Calculated properties

crystal	symmetry	system	theory	remark	result	expt.
HfO$_{4}$Sn	Cmmm, No. 65	temperature: 300	r2SCAN	-	phonon thermal conductivity along the c axis at 300 K from r2SCAN Boltzmann transport calculations 46.45 W/mK	-
AgIn$_{2}$RbTe$_{4}$	C2/c, No. 15	temperature: 300	r2SCAN	-	lattice thermal conductivity along the most conductive direction at 300 K (BTE, r2SCAN) 0.42 W/mK; κ$_{L}$ (avg., isotopically pure, 300 K, r2SCAN-BTE) 0.34 W/mK; 4-phonon to total scattering rate ratio for heat-carrying modes (phonon BTE, r2SCAN, 300 K) 16.6 %; cutoff MFP giving half of the total lattice thermal conductivity at 300 K by the BTE with the r2SCAN meta-GGA 19.1 nm; phononic thermal conductivity κ$_{ph}$ parallel to the crystallographic a axis at 300 K from the BTE at the r2SCAN level 0.42 W/mK; lattice contribution to the thermal conductivity along b at 300 K (Boltzmann transport, r2SCAN meta-GGA) 0.37 W/mK	-
As$_{2}$GeRa	P2$_{1}$/c, No. 14	-	r²SCAN+rVV10	-	phononic thermal conductivity κ$_{ph}$ parallel to the crystallographic a axis at 300 K from the BTE at the r2SCAN level 1.33 W/mK; lattice contribution to the thermal conductivity along b at 300 K (Boltzmann transport, r2SCAN meta-GGA) 1.65 W/mK; phonon thermal conductivity along the c axis at 300 K from r2SCAN Boltzmann transport calculations 1.72 W/mK; cutoff MFP giving half of the total lattice thermal conductivity at 300 K by the BTE with the r2SCAN meta-GGA 33.7 nm; κ$_{L}$ (avg., isotopically pure, 300 K, r2SCAN-BTE) 1.52 W/mK; 4-phonon to total scattering rate ratio for heat-carrying modes (phonon BTE, r2SCAN, 300 K) 6.1 %	-
ZnIn3AsSe4	R3m	-	r2SCAN	-	net magnetic moment μ 0.00 μB/atom	-
BaHf$_{2}$K$_{3}$O$_{12}$W$_{2}$	P$\bar{4}$m2, No. 115	-	r²SCAN+rVV10	-	current spin polarization P (majority minus minority) 0.00 %; r.m.s. velocity on the Fermi surface 4.51 10⁵ m/s; lowest plasma frequency ω$_{p}$ along any direction 2.69 eV; resistivity–mean free path product 30.5 10⁻¹⁶ Ω m²; ρλ along the best axis 30.1 10⁻¹⁶ Ω m²; highest ρλ among the transport axes 30.7 10⁻¹⁶ Ω m²	-
cubic O$_{3}$SrTi	-	-	r2SCAN	-	theoretical density 5.11 g/cm^3; decomposition energy (negative if stable) -46 meV/atom; atomisation energy per atom 6.44 eV per atom	density 5110 kg/m³ (298 K)
S$_{2}$TeZn$_{3}$	Cmc2$_{1}$, No. 36	(010) surface plane	r²SCAN+rVV10	-	surface energy 0.52 J m-2	-
BrF$_{24}$In$_{4}$KP$_{4}$	I4, No. 79	gap: G0W0	derived from HSE06, and from the Bethe-Salpeter equation (on r²SCAN's bands, from G0W0's gap), with any spin-orbit correction	-	first bright exciton energy with spin-orbit correction 5.43 eV	-
V2Mo2O11	P-1	(010) surface	r²SCAN+U	-	valence band maximum below the vacuum level 8.25 eV	-
Pt$_{3}$Rb$_{4}$S$_{5}$	P6$_{3}$/mcm, No. 193	temperature: 300	r2SCAN	-	lattice thermal conductivity along the most conductive direction at 300 K (BTE, r2SCAN) 0.84 W/mK; κ$_{L}$ (avg., isotopically pure, 300 K, r2SCAN-BTE) 0.73 W/mK; 4-phonon to total scattering rate ratio for heat-carrying modes (phonon BTE, r2SCAN, 300 K) 10.4 %; cutoff MFP giving half of the total lattice thermal conductivity at 300 K by the BTE with the r2SCAN meta-GGA 19.0 nm; phononic thermal conductivity κ$_{ph}$ parallel to the crystallographic a axis at 300 K from the BTE at the r2SCAN level 0.84 W/mK; lattice contribution to the thermal conductivity along b at 300 K (Boltzmann transport, r2SCAN meta-GGA) 0.84 W/mK	-
MgS$_{2}$Zn	I$\bar{4}$2d, No. 122	temperature: 300	Boltzmann equation in the hybrid HSE06	-	HSE06-BTE ⟨κ$_{l}$⟩ at 300 K 14.79 W/mK; lowest directional lattice thermal conductivity at 300 K from the Boltzmann transport equation with HSE06 14.39 W/mK; ratio of maximum to minimum directional lattice thermal conductivity at 300 K from the Boltzmann transport equation with HSE06 1.08; mode-averaged relative phonon linewidth ⟨Γ/ω⟩ (HSE06 + BTE, 300 K) 0.98 %; off-diagonal share of the lattice thermal conductivity at 300 K in an HSE06 BTE calculation 1.35 %	-
O$_{9}$Sr$_{3}$TiV$_{2}$	P$\bar{3}$m1, No. 164	double counting: following, bands: r2scan, kelvin: 600	r²SCAN+DMFT at 600 K	with mostly assumed scattering	κ$_{e}$(600 K) from paramagnetic DMFT 5.8 W/mK	-
MgNiO$_{2}$	Imma, No. 74	-	r²SCAN+U	-	phonon mean free path at 50% cumulative lattice thermal conductivity at 300 K (BTE, r2SCAN+U) 476.4 nm; relative weight of four-phonon processes in the scattering of heat-conducting phonons at 300 K (r2SCAN+U Boltzmann transport) 4.3 %	-
B$_{32}$Lu$_{6}$Re$_{3}$Th$_{2}$V$_{5}$	Pm, No. 6	-	r2SCAN	-	mean atomic volume 10.1 Å³ per atom	-
N$_{5}$ScZr$_{4}$	I4/m, No. 87	-	r2SCAN	-	mean atomic volume 11.9 Å³ per atom	-
CaPt$_{5}$	P6/mmm, No. 191	-	r2SCAN	-	modulus of rigidity (G) 78 GPa; E 206 GPa	-
GaGeTe	R$\bar{3}$m, No. 166	-	HSE06	-	computed VBM–CBM gap 0.90 eV	-
Os$_{2}$Si$_{3}$	Pbcn, No. 60	-	r2SCAN	-	modulus of rigidity (G) 137 GPa; E 345 GPa	-
Al$_{2}$BaGa$_{2}$	I4/mmm, No. 139	-	r2SCAN	-	bulk modulus K 57 GPa	-
Al$_{6}$Fe$_{3}$Ga$_{2}$	P$\bar{1}$, No. 2	-	r2SCAN	-	maximum local magnetic moment 1.50 μ_B; magnetization 0.00 T; magnitude of the spin polarization at the Fermi level 0.00 %; energy change from FM to the most stable non-FM ordering -69 meV per magnetic atom	-
pyrochlore O$_{7}$Pt$_{2}$Y$_{2}$	-	temperature: 300	r2SCAN	-	phonon thermal conductivity along the c axis at 300 K from r2SCAN Boltzmann transport calculations 20.52 W/mK	-
NaNi$_{2}$O$_{4}$	P2/m, No. 10	-	r²SCAN+U	-	formation energy per atom -1.14 eV per atom	-
Ag$_{5}$Ba$_{2}$S$_{6}$Y	C2/m, No. 12	-	r²SCAN's bands fitted to HSE06's (with spin-orbit coupling)	-	bandgap of the input band structure (HSE06 with SOC) 2.24 eV	-
Ag$_{2}$BeGeSe$_{4}$	I$\bar{4}$, No. 82	-	a fit to the RPA's screening (on r²SCAN's bands)	-	inverse screening radius 1.22 Å⁻¹	-
AlTe$_{2}$Tl	I4/mcm, No. 140	(110) surface plane	r²SCAN+rVV10	may be polar	surface energy 0.62 J m-2	-
Ir$_{4}$LuSc$_{3}$	Im$\bar{3}$m, No. 229	-	r2SCAN	-	r2SCAN resistivity of a square wire of width 8 nm at 300 K 25.8 μΩ cm	-
PtGa2Te2	R-3m	-	r2SCAN	-	bulk modulus K 33 GPa	-
PbHfCl6	C2/c	-	HSE06	-	computed VBM–CBM gap 4.39 eV	-
Cu2ZnS6	Pnnm	-	r²SCAN+rVV10	-	theoretical density 4.27 g/cm^3; decomposition energy (negative if stable) 63 meV/atom; atomisation energy per atom 3.44 eV per atom; electronic density of states at the Fermi level N(E$_{F}$) 0.34 per eV per atom	-
CuTe$_{2}$Tm	P2/m, No. 10	-	r2SCAN	-	bulk modulus K 48 GPa	-
GaSbTe	R$\bar{3}$m, No. 166	-	HSE06	-	computed smallest direct band-gap energy E$_{g}$,dir 0.64 eV	-
D03 AlFe$_{3}$	-	-	r2SCAN	-	formation energy per atom -0.14 eV per atom	formation enthalpy -78 kJ/mol (assessed experimental data)